Computed values

HSE06+D3 run on cubic Laves phase CeAl2 finished: lattice constant a = 7.930 Å; vs experiment: a = 8.04 Å (C15 (Cu2Mg type))
rev-vdW-DF2 run on CoB [Pnma] finished: volume = 8 Å³/atom; vs experiment: volume 7.86 Å³/atom (diffraction)
r2SCAN0 run on intermetallic CeRh3 [Pm-3m, No. 221] finished: volume = 16 Å³/atom; vs experiment: volume 16.28 Å³/atom (diffraction)
optB86b-vdW run on intermetallic CePt [Cmcm, No. 63] finished: spin moment of Ce = 0.54 μB
vdW-DF3-opt2 run on Ti5Si3 (titanium silicide) [P63/mcm, No. 193] finished: volume = 15 Å³/atom; vs experiment: volume 15.57 Å³/atom (diffraction)
PET-MAD (a learned potential that was trained on r2SCAN), at its own relaxed structure and not DFT's run on baddeleyite-type HfO2 finished: energy of formation = -3.8 eV/atom; vs experiment: formation enthalpy -1113 kJ/mol (monoclinic, 298 K)
MS2 run on NaAlGe (sodium aluminum germanide) [P4/nmm, No. 129] finished: volume = 21 Å³/atom; vs experiment: volume 21.46 Å³/atom (diffraction)
r2SCAN run on isoferroplatinum (FePt3) finished: volume = 15 Å³/atom; vs experiment: volume 14.42 Å³/atom (diffraction)
MS2 run on MgCu2-type ScNi2 finished: spin moment of Sc = 0.00 μB, spin moment of Ni = 0.00 μB
r2SCAN+D3 run on PbBiO2Cl [Cmcm] finished: volume = 19 Å³/atom; vs experiment: volume 19.49 Å³/atom (diffraction)
PBEsol run on La3S4 (lanthanum sulfide) [I-43d, No. 220] finished: energy of formation = -2.2 eV/atom; vs experiment: formation enthalpy -401 kcal/mol, or -2.48 eV/atom (298 K)
PBE run on T′-phase Nd2CuO4 finished: lattice constant a = 3.977 Å, lattice constant c = 12.378 Å; vs experiment: a = 3.934 Å (T', single crystal)
rVV10 run on CsB3O5 [P212121, No. 19] finished: volume = 14 Å³/atom; vs experiment: volume 13.49 Å³/atom (diffraction)
vdW-DF3-opt2 run on β-AgI [P63mc] finished: isotropic shear modulus = 4.79 GPa, isotropic Young's modulus = 13.7 GPa, isotropic Poisson's ratio = 0.426, elastic constant C11 = 37.0 GPa, elastic constant C12 = 28.1 GPa, elastic constant C13 = 25.9 GPa; vs experiment: shear modulus 4.4 GPa (β), Young's modulus 12 GPa (β), Poisson's ratio 0.4 (β), C11 29.3 GPa (β, single crystal, 298 K, constant electric field), C12 21.3 GPa (295 K), C13 19.6 GPa (wurtzite, 298 K)
HSE06 run on chalcopyrite AgFeSe2 finished: spin moment of Fe = 3.73 μB
PBE0 run on LiZnP (lithium zinc phosphide) [F-43m, No. 216] finished: lattice constant a = 5.725 Å; vs experiment: a = 5.78 Å (antifluorite type)
optB86b-vdW run on antifluorite Mg2Si finished: bulk modulus = 55 GPa; vs experiment: bulk modulus 55 GPa (Voigt average from measured stiffnesses)
r2SCAN+D4 run on siderite (FeCO3) finished: energy of formation = -1.5 eV/atom; vs experiment: formation enthalpy -1.535 eV/atom (298 K)
RPA run on GdC2 (gadolinium carbide) [I4/mmm, No. 139], r2SCAN-optimized structure finished: energy of formation = -0.3 eV/atom; vs experiment: formation enthalpy -25 kcal/mol (298 K)
revPBE run on K2Mg(CO3)2 [R-3m, No. 166] finished: volume = 14 Å³/atom
HSE06 run on chalcopyrite CdGeP2 finished: calculated band gap = 1.7 eV; vs experiment: band gap 1.72 eV
PBE run on perovskite RbCoF3 finished: calculated band gap = 0.7 eV
r2SCAN+rVV10 run on TiB (titanium boride) [Pnma, No. 62] finished: volume = 11 Å³/atom; vs experiment: volume 10.67 Å³/atom (diffraction)
vdW-DF-cx run on Ba4Ru3O10 (barium ruthenium oxide) [Cmce, No. 64] (remark: in its own antiferromagnetic order) finished: net moment = 0.0 μB/atom